DFT-PBEsol gives NiCu (space group P-6m2) a mean atomic volume of 10.8 A^3/atom.
When PtSn4 (Ccce) is measured, the volume is 23.39 Å³/atom (diffraction). DFT-PBEsol gives PtSn4 (space group Ccce) a mean atomic volume of 23.4 A^3/atom.
DFT-r2SCAN predicts that ZrNb3B8 (space group P6/mmm) has a mean atomic volume of 9.5 A^3/atom.
Experiment gives Ba3PbO (Pm-3m) a volume of 32.54 Å³/atom (diffraction). DFT-PBEsol gives inverse perovskite Ba3PbO a mean atomic volume of 32.4 A^3/atom.
PBE+D3(BJ) gives MoVS4 (space group Pmma) a mean atomic volume of 16.8 A^3/atom.
As measured, Nb3Sn (Pm-3n) has a volume of 18.33 Å³/atom (diffraction). DFT-PBEsol gives A15 Nb3Sn (space group Pm-3n) a mean atomic volume of 18.1 A^3/atom.
PET-MAD-S 1.6 (machine-learned potential) gives Cs2LiGaH6 (space group P-3m1) a mean atomic volume of 16.3 A^3/atom.
DFT-PBEsol gives ordered In0.6Al0.2Ga0.2P (space group Cm) a mean atomic volume of 23.2 A^3/atom.
DFT-PBE gives Sr2H3NSe6 (space group P-62m) a mean atomic volume of 22.4 A^3/atom.
Measurements on Li3Sb (Fm-3m) find a volume of 17.75 Å³/atom (diffraction). DFT-PBEsol gives Li3Sb (space group Immm) a mean atomic volume of 17.1 A^3/atom.
When SrSnO3 (Pnma) is measured, the volume is 13.13 Å³/atom (diffraction). PBE+D3(BJ) predicts that cubic perovskite SrSnO3 has a mean atomic volume of 13.9 A^3/atom.
In experiments on BiSI (Pnma), the volume is 29.62 Å³/atom (diffraction). DFT-PBE predicts that BiSI (space group Pnma) has a mean atomic volume of 35.1 A^3/atom.
PET-MAD-S 1.6 (machine-learned potential) gives SrInSn (space group P63/mmc) a mean atomic volume of 31.6 A^3/atom.
In experiments on CuBr (F-43m), the volume is 23.09 Å³/atom (diffraction). DFT-r2SCAN predicts that gamma-CuBr (space group F-43m) has a mean atomic volume of 22.6 A^3/atom.
DFT-PBEsol gives NiCu2 (space group Immm) a mean atomic volume of 10.9 A^3/atom.
PBE+D3(BJ) predicts that Al3GaTe2SeS (space group P3m1) has a mean atomic volume of 26.5 A^3/atom.
When HfGeO4 (I41/a) is measured, the volume is 10.34 Å³/atom (diffraction). optB88-vdW gives HfGeO4 (space group P2/c) a mean atomic volume of 12.6 A^3/atom.
SevenNet-l3i5 (machine-learned potential) gives CaPbGe (space group F-43m) a mean atomic volume of 29.7 A^3/atom.
DFT-PBE gives ordered Sc0.5Ga0.5N (space group C2/m) a mean atomic volume of 10.7 A^3/atom.
PW91 predicts that half-Heusler ScPtBi has a mean atomic volume of 23.4 A^3/atom.
PET-MAD-S 1.6 (machine-learned potential) predicts that SnGe2N4 (space group Pm) has a mean atomic volume of 13.7 A^3/atom.
DFT-PBEsol gives Ti3Co (space group Pm-3m) a mean atomic volume of 14.5 A^3/atom.
SCAN predicts that ordered Sn0.25Si0.25Ge0.5 (space group P-4m2) has a mean atomic volume of 24.8 A^3/atom.
Experimentally, NiMnSb (F-43m) has a volume of 17.16 Å³/atom (diffraction). DFT-PBE predicts that half-Heusler NiMnSb (space group F-43m) has a mean atomic volume of 17.2 A^3/atom.